First-principles data

Within r2SCAN0, BeZnTe₂ (Pmn2₁) (uniaxial strain ∥ [001]: +2.4%) is found to have a computed smallest valence-to-conduction band gap at the same k-point of 3.639 eV.
Rb₂PBr₅ (I4mm) was studied in rMGGAC, where its computed smallest valence-to-conduction band gap at the same k-point equals 3.221 eV.
MgHgTe₂ (P4̄m2) (under biaxial strain of -1% in the (001) plane) was studied in PBEsol, where its lowest optical phonon frequency at Γ (imaginary shown as negative) equals 27.93 1/cm.
TaMnIrAl (F4̄3m) (uniaxial strain ∥ [111]: +0.75%) was studied in PBEsol, where its lowest optical phonon frequency at Γ (imaginary shown as negative) equals 168.5 1/cm.
Within r2SCAN, CsLuRuH₆ (F4̄3m) is found to have a direction-averaged hole mass mh (harmonic mean) of 3.108 m0.
Within LDA, AgTl₂GaF₆ (P3̄m1) is found to have a cell volume per atom of 16.8 Å³ per atom.
Within vdW-DF-cx, Sc₂AsPS₈ (P1) is found to have a computed E_gap of 1.38 eV.
Within r2SCAN, TaAl (P213) (on the lattice of TaSn) is found to have a N(E) within ~0.2 eV of EF of 0.843 states/eV per atom.
Within PBEsol, AgAl₃P₂Te₂ (P4̄m2) is found to have a lowest optical phonon frequency at Γ (imaginary shown as negative) of 31.08 1/cm.
LuMoN₃ (Cmcm) was studied in r2SCAN, where its bulk modulus equals 162 GPa.
Within optB86b-vdW, RhCu (P4/nmm) is found to have a cell volume per atom of 12.8 Å³ per atom.
Within r2SCAN, Al2AsSb (R3m) (+2% uniaxial strain along [0001]) is found to have a computed E_gap of 0.83 eV.
Within OFR2, AgCuAl₄ (P4/mcc) is found to have a cell volume per atom of 15.8 Å³ per atom.
When BaMoO4 (I41/a) is measured, the highest zone-centre phonon is 892 cm⁻¹ (spontaneous Raman). BaMoO₄ (Cmcm) was studied in LDA (remark: without LO-TO splitting), where its highest Γ-point phonon frequency equals 906 1/cm.
KScO2 (P4/nmm) was studied in HSE06, where its computed smallest valence-to-conduction band gap at the same k-point equals 5.174 eV.
Within WC, Cs₂RbMg₃H₉ (R3̄m) (uniaxial strain ∥ [112̄0]: -3%) is found to have a computed E_gap of 2.68 eV.